First-principles data

GFN1-xTB (tight binding) predicts that W3ReS4Se4 [P3m1] (remark: doubtful: it relaxed to a cell whose proportions differ from the given one's by over 8%) has a mean atomic volume of 18.0 Å³/atom.
PBE predicts that a 2D sheet of RhO2 (rhodium dioxide) (isotropic in-plane strain of +1%) has a lowest q = 0 optical phonon frequency ν_opt (minus sign if imaginary) of 433.9 cm⁻¹.
PET-OMat-S (machine-learned potential) predicts that SnSi4C5 [I-4] has a lowest q = 0 optical phonon frequency ν_opt (minus sign if imaginary) of 222.8 cm⁻¹.
HSEsol gives Ca5Zn2O7 [C2/m] a calculated Eg of 4.62 eV.
PBEsol predicts that TaO2Br (tantalum dioxybromide) [P4/mmm] has an E_form of -2.13 eV atom⁻¹.
PBE gives La2MnSnO6 [Fm-3m] (at 10 GPa) a calculated Eg of 0.00 eV.
PBE+D3(BJ) predicts that trigonal tellurium [P3_221] (+1.6% [11-20] uniaxial strain) has a cell length a of 4.314 Å, a unit-cell edge length c of 5.947 Å, a ρ of 6.567 g/cm^3, a mean nearest-neighbour distance of 2.913 Å, a minimum first-shell coordination distance d_min of Te of 2.913 Å and a maximum first-shell bond length around tellurium of 2.917 Å. In experiments on unstrained Te (A8, hexagonal, P3121), a = 4.457, c = 5.927 Å (298 K). In experiments on unstrained Te (hexagonal (trigonal symmetry), P3121), the density is 6.24 g/cm³ (298 K).
PBEsol gives ordered In0.5Ga0.5Sb [P3m1] (+2% biaxial strain parallel to (0001)) a cell length a of 4.533 Å, a unit-cell edge length c of 7.256 Å, a ρ of 5.506 g/cm^3, a mean nearest-neighbour distance of 2.714 Å, a minimum first-shell coordination distance d_min of In of 2.796 Å and a maximum first-shell bond length around indium of 2.821 Å.
PBE predicts that InAl2P3 [Pmm2] (-3.6% biaxial strain parallel to (010), zero out-of-plane strain) (remark: doubtful) has a static k value of 11.0.
PBEsol gives Mn3Ge [Pm-3n] (uniaxial [001] strain of +2%, laterally clamped) a mean nearest-neighbour distance of 2.308 Å, a minimum first-shell coordination distance d_min of Mn of 2.225 Å and a maximum first-shell bond length around manganese of 2.778 Å.
LDA gives ZnNiSb2 [P-3m1] a density of electronic states g(E) within roughly 0.2 eV on either side of the Fermi level of 0.412 states/eV per atom and an average vF of 5.856 10⁵ m/s.
PBE gives corundum-type indium oxide [R-3c] (+1% biaxial strain parallel to (10-10), zero out-of-plane strain) (remark: doubtful) a harmonic average of the effective mass of holes over crystal directions of 1.707 m0 and an energy difference ΔE with respect to the unstrained lattice of 2.298 meV atom⁻¹.
PET-OMat-S (machine-learned potential) gives Bi3Sb [Pm] a GH of 14.22 GPa, a modulus of elasticity (Hill average) of 38.78 GPa, a Voigt-Reuss-Hill Poisson ratio ν_VRH of 0.364, a longitudinal wave speed cL in a polycrystal of 2.760 km s⁻¹, a shear sound speed (polycrystalline) of 1.276 km s⁻¹ and an elastic Debye temperature θD of 130.1 K.
PBEsol predicts that ordered Mg0.5Cd0.5Se0.25Te0.75 [Fmm2] (+1.6% biaxial strain parallel to (001)) (remark: without LO-TO splitting) has a maximum zone-center phonon frequency (no LO-TO splitting) of 266 cm⁻¹.
LDA (VWN) gives CuBiNCl [R3m] (remark: doubtful: the gap is so narrow that the bands may be inverted) a harmonic average of the effective mass of holes over crystal directions of 0.810 m0.
PBEsol predicts that a 2D sheet of AlGa2Sb3Se9 (remark: doubtful) has a VBM depth below vacuum of 5.52 eV.
PBEsol predicts that BC2O [Pmm2] has a density of electronic states g(E) within roughly 0.2 eV on either side of the Fermi level of 0.164 states/eV per atom and an average vF of 6.242 10⁵ m/s.
r2SCAN predicts that La2ScTiO6 [P4/mmm] has a density of electronic states g(E) within roughly 0.2 eV on either side of the Fermi level of 0.360 states/eV per atom and a DOS spin polarization near EF of 62.91 %.
PBE+D3(BJ) gives Sb2STe2 [P3m1] (-1.2% biaxial strain parallel to (0001)) a mean atomic volume of 28.1 Å³/atom.
MACE-MPA-0 (machine-learned potential) predicts that Zn3Sb2O8 [P2_1/c] has an E_form of -1.44 eV atom⁻¹.
PBEsol gives Y3GeN3O2 [Fmm2] (-0.75% biaxial strain parallel to (001)) a conduction-band effective mass of 0.68 m0.
PBEsol gives ferroelectric orthorhombic zirconia (-1.5% biaxial strain parallel to (001)) a maximum first-shell bond length around zirconium of 2.229 Å and an εzz (z normal to the (001) plane) of 1.053 %.
PBEsol gives bromargyrite (silver bromide) a calculated Eg of 0.48 eV. In experiments on it, the band gap is 2.5 eV (powder, UV-vis diffuse reflectance).
PBE predicts that rhombohedral Sb [R-3m] (at 1.5 GPa) (remark: doubtful) has a density of electronic states g(E) within roughly 0.2 eV on either side of the Fermi level of 0.069 states/eV per atom.
PBE gives Ti3WSi4 [Pmmm] (remark: without LO-TO splitting) a maximum zone-center phonon frequency (no LO-TO splitting) of 407 cm⁻¹.
PBE gives ordered Ta0.4Nb0.6C [Immm] (-0.75% [100] uniaxial strain) a density of electronic states g(E) within roughly 0.2 eV on either side of the Fermi level of 0.339 states/eV per atom.
SevenNet-0 (machine-learned potential) gives AlSb (aluminum antimonide) [Pmmn] (remark: without LO-TO splitting) a maximum zone-center phonon frequency (no LO-TO splitting) of 180 cm⁻¹. Experimentally, AlSb (F-43m) has a highest zone-centre phonon of 319 cm⁻¹ (infrared reststrahlen reflectivity).
MACE-MPA-0 (machine-learned potential) predicts that CoCuGeSi [Pm] (+1.6% uniaxial strain along [010]) has a mean atomic volume of 13.3 Å³/atom.
PBE gives K2NaCl3 [P-3m1] (P-3m1 order with 33% unlike pairs) a mean atomic volume of 29.1 Å³/atom.
PBE predicts that a 2D sheet of GaS (gallium(II) sulfide) (+0.5% in-plane uniaxial strain perpendicular to the shortest lattice vector) has a VBM depth below vacuum of 6.26 eV.
RPBE predicts that low quartz (silica) (-1% biaxial strain parallel to (0001)) has a mean atomic volume of 13.7 Å³/atom. In the lab, unstrained SiO2 (P3221) shows a volume of 12.56 Å³/atom (diffraction).
PBE gives Pd (palladium) a density of electronic states g(E) within roughly 0.2 eV on either side of the Fermi level of 2.243 states/eV per atom, an average vF of 2.797 10⁵ m/s, a GH of 43.78 GPa, a modulus of elasticity (Hill average) of 121.0 GPa, a stiffness matrix element C11 of 203.0 GPa and a stiffness matrix element C12 of 153.7 GPa. In experiments on it, the shear modulus is 48 GPa (fcc, 293 K), the Young's modulus is 123 GPa (polycrystal, 293 K), the C11 is 227.1 GPa (single crystal, 300 K) and the C12 is 176 GPa (cubic, single crystal, 298 K, adiabatic).